Calculated properties

| compound | method | result | observed |
|---|---|---|---|
| L12 trinickel aluminide | PBEsol | volume 10.9 Å³/atom | - |
| C14 GdRu2 | AM05 | formation energy -0.20 eV/atom | formation enthalpy -65.1 kJ/mol (powder, direct synthesis calorimetry) |